Computed values

Compound & Space group & Case & Method & Remark & Result & observed \\
\hline
GeSi$_{2}$ & C2/m, No. 12 & +1.5% uniaxial strain along [100] & DFT-LDA & - & direction-averaged hole mass m$_{h}$ (harmonic mean) 0.201 m_e & - \\
ordered MoSe$_{1.5}$S$_{0.5}$ & - & freestanding sheet & GGA-PBE & without LO-TO splitting & top zone-centre optical mode 400 cm-1 & - \\
ordered W$_{0.75}$Mo$_{0.25}$Si$_{2}$ & P2/m, No. 10 & -1.5% biaxial strain in the (010) plane & r²SCAN & - & maximum first-shell Mo–neighbour separation r$_{max}$ 2.613 angstrom; strain along the (010) plane normal 0.510 % & - \\
corundum-type In2O3 & R-3c & +3.6% biaxial strain in the (0001) plane, other dimensions held & LAK & - & CBM effective mass 0.16 m_e & unstrained In2O3 (Ia-3): electron mass 0.3 m_e (crystalline) \\
TlGaPAs & P3m1 & +2% uniaxial strain along [0001], other dimensions held & GGA-PBE & - & calculated electronic band gap 0.0 eV & - \\
rhombohedral perovskite cesium triiodogermanate & - & - & GW (G₀W₀@PBE) & - & calculated smallest direct gap 0.750 eV & band gap 1.6 eV \\
Zr$_{2}$AlN MAX phase & - & - & GGA-PBE & - & N(E) within ~0.2 eV of E$_{F}$ 0.390 states/eV per atom & - \\
BiGaO$_{3}$ & P6$_{3}$/mmc, No. 194 & - & SevenNet-0 (machine-learned potential) & without LO-TO splitting & top zone-centre optical mode 621 cm-1 & - \\